Calculated properties

Task: estimate the PBEsol result for Hf6HgBi2 (space group P-62m).
Answer: average volume per atom 22.1 A^3/atom

Task: estimate the HSEsol result for tetragonal ZrPd6Sb (space group P4/mmm).
Answer: average volume per atom 15.6 A^3/atom

Task: estimate the PBEsol result for NaCl-type InP.
Answer: average volume per atom 20.3 A^3/atom
In experiments on InP (F-43m), the volume is 25.41 Å³/atom (diffraction).

Task: estimate the PET-MAD-S 1.6+D3(BJ) (machine-learned potential) result for SnPtS2Se2 (space group Cm).
Answer: average volume per atom 22.4 A^3/atom